Mg2CdZnO4 (No. 12); HSE06@PBE; calculated minimum direct band gap: 3.880 eV
NaLi3Ta2Nb2O12 (No. 8), (001) plane strained biaxially by +3%; GLLB-SC; calculated minimum direct band gap: 6.089 eV
SnSi5 (No. 44); mBJ; calculated minimum direct band gap: 1.075 eV
SnSO5 (No. 62); PBE; calculated minimum direct band gap: 0.328 eV
ZrPtS4 (P2/m), -2% biaxial strain in the (100) plane; PBE+rVV10L; calculated minimum direct band gap: 0.756 eV
Cd4SSeTe2 (No. 156), (0001) plane strained biaxially by +0.75%; HSE06@PBE; calculated minimum direct band gap: 0.850 eV
GaScO3 (No. 160), with the lattice vectors of GaAlO3; r2SCAN; calculated minimum direct band gap: 3.791 eV
Al3P2As (I-4m2); GW (G₀W₀@PBE); calculated minimum direct band gap: 2.585 eV
Ge2SbScTe5 (No. 156), +2% strain along [1-100], no Poisson relaxation; HSE06; calculated minimum direct band gap: 0.687 eV
MoW3S8 (No. 44); GFN1-xTB (tight binding); calculated minimum direct band gap: 1.602 eV; vs expt.: Mo0.25W0.75S2 (alloy, P63/mmc): band gap = 2.27 eV (1 layer, 300 K, scanning tunnelling spectroscopy)
sellaite (MgF2); HSE06; calculated minimum direct band gap: 9.154 eV; vs expt.: band gap = 12.2 eV
antifluorite Mg2Sn (No. 225), external pressure of 4.5 GPa; SCAN (remark: doubtful: the gap is so narrow that the bands may be crossed or inverted); calculated minimum direct band gap: 2.170 eV; vs expt.: Mg2Sn (Fm-3m) at ambient pressure: smallest direct gap = 1.2 eV
SnWO5 (No. 107), external pressure of 3 GPa; B3LYP; calculated minimum direct band gap: 4.278 eV
Pb3Sn2S2Se3 (R-3m), +1% biaxial strain in the (10-10) plane; BLYP; calculated minimum direct band gap: 0.289 eV
CdHg5S6 (No. 5); HSE06@PBE; calculated minimum direct band gap: 2.089 eV
2H-SiC (No. 186), starting from the wurtzite structure; r2SCAN; calculated minimum direct band gap: 4.487 eV; vs expt.: SiC (3C, F-43m): smallest direct gap = 6.0 eV (298 K)
CdZnSi2O6 (R3); HSE06@PBE; calculated minimum direct band gap: 4.964 eV
Sn2Ge2SSe2Te (Pm), at 3 GPa; rev-vdW-DF2; calculated minimum direct band gap: 0.233 eV
GeSe, free-standing 2D crystal; HSE06+D3(BJ); calculated minimum direct band gap: 3.293 eV
Ga3AlAs3P (No. 6); mBJ; calculated minimum direct band gap: 1.838 eV
rutile HfO2; PBEsol; calculated minimum direct band gap: 3.964 eV; vs expt.: HfO2 (phase not stated): smallest direct gap = 5.9 eV
Na2GeO3 (No. 36), (001) plane strained biaxially by +1.5%; HSE06@PBE; calculated minimum direct band gap: 5.064 eV
Ga4AlBAs6 (No. 8); HSE06@PBE; calculated minimum direct band gap: 0.745 eV
Ge3Si13 (No. 6), (001) plane strained biaxially by -1.5%; PBE0@PBE; calculated minimum direct band gap: 1.683 eV